Calculations on Ti$_{2}$CS (P6$_{3}$/mmc, hexagonal) with optB88-vdW yield an isotropic shear modulus of 133 GPa, a polycrystalline Young's modulus E of 322 GPa, an isotropic Poisson's ratio of 0.205, a c$_{11}$ of 333 GPa, a c$_{12}$ of 98.4 GPa and a c$_{13}$ of 104 GPa. Measurements on Ti2CS (P63/mmc) find a shear modulus of 125 GPa (hexagonal 211 MAX phase, ceramic, 300 K, ultrasonic echo-pulse), a Young's modulus of 292 GPa (hexagonal MAX phase, polycrystal, 298 K, sound velocities) and a Poisson's ratio of 0.16 (ultrasonic pulse-echo sound velocities).
With HSE06+D3, we obtain for fluorite CdF2 (Fm-3m) an isotropic shear modulus of 33.5 GPa, a polycrystalline Young's modulus E of 91.2 GPa, an isotropic Poisson's ratio of 0.362, a c$_{11}$ of 189 GPa, a c$_{12}$ of 70.8 GPa and a c$_{13}$ of 70.8 GPa. In the lab, CdF2 (Fm-3m) shows a shear modulus of 32.62 GPa (fluorite, 295 K, Hill average of single-crystal constants, ultrasonic pulse), a Poisson's ratio of 0.358 (fluorite, 295 K, Hill average of single-crystal constants, ultrasonic pulse), a C11 of 184 GPa (cubic) and a C12 of 67 GPa (cubic).
Calculations on Li2GeO3 (Cmc21) with r2SCAN+D3 yield an isotropic shear modulus of 45.2 GPa, a polycrystalline Young's modulus E of 114 GPa, an isotropic Poisson's ratio of 0.261, a c$_{11}$ of 139 GPa, a c$_{12}$ of 51.0 GPa and a c$_{13}$ of 52.7 GPa.
Calculations on orthorhombic perovskite SmScO$_{3}$ with PBEsol yield an isotropic shear modulus of 86.3 GPa, a polycrystalline Young's modulus E of 222 GPa, an isotropic Poisson's ratio of 0.289, a c$_{11}$ of 310 GPa, a c$_{12}$ of 121 GPa and a c$_{13}$ of 134 GPa.
Calculations on chalcopyrite CdGeAs$_{2}$ (I-42d, tetragonal) with vdW-DF2 yield an isotropic shear modulus of 21.9 GPa, a polycrystalline Young's modulus E of 55.6 GPa, an isotropic Poisson's ratio of 0.271, a c$_{11}$ of 62.0 GPa, a c$_{12}$ of 29.9 GPa and a c$_{13}$ of 31.2 GPa. In the lab, CdGeAs2 (I-42d) shows a shear modulus of 29.5 GPa, a Young's modulus of 74 GPa, a Poisson's ratio of 0.32, a C11 of 98 GPa (single crystal), a C12 of 60.5 GPa (single crystal) and a C13 of 59.7 GPa (tetragonal, single crystal, 298 K).
With rVV10, we obtain for K2Zn(CN)4 (Fd-3m) an isotropic shear modulus of 3.47 GPa, a polycrystalline Young's modulus E of 9.88 GPa, an isotropic Poisson's ratio of 0.422, a c$_{11}$ of 28.1 GPa, a c$_{12}$ of 17.8 GPa and a c$_{13}$ of 17.8 GPa.
Calculations on Ca$_{2}$MgSi$_{2}$O$_{7}$ (P-42$_{1}$m, tetragonal) with r²SCAN yield an isotropic shear modulus of 40.8 GPa, a c$_{11}$ of 160 GPa, a c$_{12}$ of 89.0 GPa, a c$_{13}$ of 54.7 GPa, a c$_{33}$ of 165 GPa and a c$_{44}$ of 28.5 GPa. Experimentally, Ca2MgSi2O7 (P-421m) has a C11 of 175 GPa (295 K, piezoelectric resonance), a C13 of 66 GPa (295 K, piezoelectric resonance), a C33 of 151 GPa (295 K, piezoelectric resonance) and a C44 of 30 GPa (295 K, piezoelectric resonance).
Calculations on rock-salt EuS (Fm-3m, cubic) with optB86b-vdW yield an isotropic shear modulus of 42.4 GPa, a polycrystalline Young's modulus E of 102 GPa, an isotropic Poisson's ratio of 0.208, a c$_{11}$ of 158 GPa, a c$_{12}$ of 9.0 GPa and a c$_{13}$ of 9.0 GPa. In the lab, it shows a C11 of 130 GPa (ultrasonic velocity) and a C12 of 11 GPa (cubic, 77 K).